Computed values

Task: estimate the GW (G0W0 from r2SCAN) result for monoclinic La₂TaNbO₈ (P2) (applied [100]–[010] shear of +0.75%).
Answer: calculated band gap 5.39 eV

Q: What does r²SCAN give for ZrTiTa2N4 (Pmm2)?
A: The calculated band gap is 0.00 eV.

Task: estimate the HSE06+D3(BJ) result for trigonal PtSn₂Nb₂S₁₀ (P-3m1).
Answer: calculated band gap 0.00 eV

Q: What does N12 give for Ba2CuAgSb2 (P-6m2) (-1% uniaxial strain along [11-20])?
A: The calculated band gap is 0.00 eV.

Q: What does HSE06 give for hexagonal SnZnSSe (P6₃mc) (cell parameters taken from HgZnSSe)?
A: The calculated band gap is 0.62 eV.

Task: estimate the DD-r2SCANH result for NaNCO (Cm) (on the lattice of AgNCO).
Answer: calculated band gap 8.57 eV

In the lab, NbAs2 (C2/m) shows a band gap of 0 eV (a metal, no gap).
Task: estimate the LDA result for monoclinic NbAs₂ (C2/m) (starting from the C2 structure).
Answer: calculated band gap 0.00 eV

Task: estimate the AM05 result for Mo2Al3 (I4/mmm) (+2.4% biaxial strain in the (001) plane, other dimensions held).
Answer: calculated band gap 0.00 eV

Q: What does HSE06+D3 give for rhombohedral CSe₂ (R-3c)?
A: The calculated band gap is 3.32 eV.

Task: estimate the r²SCAN result for tetragonal Sr₂CuSO₆ (I4/m).
Answer: calculated band gap 0.55 eV

Q: What does DD-r2SCANH give for 6H-Ba₃SrTa₂O₉ (under biaxial strain of +2.4% in the (0001) plane)?
A: The calculated band gap is 6.61 eV.

Q: What does WC give for monoclinic IrSi (P2₁/c) (under biaxial strain of +2.4% in the (001) plane)?
A: The calculated band gap is 0.00 eV.

Q: What does LDA give for monoclinic TiHfSn₂S₈ (P2/m)?
A: The calculated band gap is 0.00 eV.

Experimentally, unstrained BeO (P63mc) has a band gap of 10.4 eV.
Q: What does r2SCANh give for BeO (P42/mnm) (-3% uniaxial strain along [100])?
A: The calculated band gap is 9.16 eV.

Task: estimate the GW (G0W0 from r2SCAN) result for triclinic C₁₁H₁₅AgCl₂N₂O₂ (P1).
Answer: calculated band gap 2.74 eV

Task: estimate the HSE06 result for rhombohedral Al₇N₂P₃As₂ (R3m).
Answer: calculated band gap 0.33 eV

Task: estimate the r2SCAN0 result for monoclinic SnSi₄O₉ (C2) (at p = 3 GPa).
Answer: calculated band gap 5.32 eV

In the lab, CuAl0.5Ga0.5O2 (alloy, R-3m) shows a band gap of 2.84 eV (optical absorption).
Q: What does rSCAN give for trigonal Cu₂GaAlO₄ (P-3m1)?
A: The calculated band gap is 1.67 eV.

Task: estimate the HSE06 result for chalcopyrite ZnSnN₂.
Answer: calculated band gap 1.17 eV

Q: What does HSE06 give for cubic Mg₆GeO₈ (Fm-3m)?
A: The calculated band gap is 6.24 eV.

Q: What does revPBE0 give for Rb2CsNbO4 (Ama2)?
A: The calculated band gap is 5.58 eV.

Q: What does MS2 give for tetragonal LiTiPb₂O₆ (I4/m)?
A: The calculated band gap is 0.00 eV.

Q: What does sX-LDA give for cubic Sc₄PbTe₃ (Pm-3m)?
A: The calculated band gap is 0.00 eV.

Task: estimate the DD-RSH-CAM result for orthorhombic Si₂CN₄ (Aea2) (+1% axial strain along [010] at fixed cross-section).
Answer: calculated band gap 7.40 eV

Task: estimate the HSE06 result for CaAg4P2 (Cmmm).
Answer: calculated band gap 0.00 eV

As measured, Ni3In (P63/mmc) at ambient pressure has a band gap of 0 eV (a metal, no gap).
Task: estimate the HSE12s result for Ni3In (P63/mmc) (at 8 GPa).
Answer: calculated band gap 0.00 eV

Q: What does PBEsol give for rhombohedral In₅N₄P (R3m) ([11-20] axis strained uniaxially by +2%)?
A: The calculated band gap is 0.00 eV.

Measurements on TaPt (phase not stated) find a band gap of 0 eV (a metal, no gap).
Task: estimate the r2SCAN+rVV10 result for orthorhombic TaPt (Pmma).
Answer: calculated band gap 0.00 eV

Task: estimate the r2SCAN+D3(BJ) result for trigonal W₂VS₄Se₂ (P3m1) (moments aligned ferromagnetically).
Answer: calculated band gap 0.15 eV

Task: estimate the B1WC result for tetragonal LiZnCdGaSe₄ (I-4) (under biaxial strain of +0.75% in the (110) plane).
Answer: calculated band gap 2.36 eV

Task: estimate the PBEsol+DMFT result for orthorhombic Co₂Se (Cmcm).
Answer: calculated band gap 0.00 eV

Q: What does r2SCAN+rVV10 give for hexagonal Hf₅Ta (P-62m)?
A: The calculated band gap is 0.00 eV.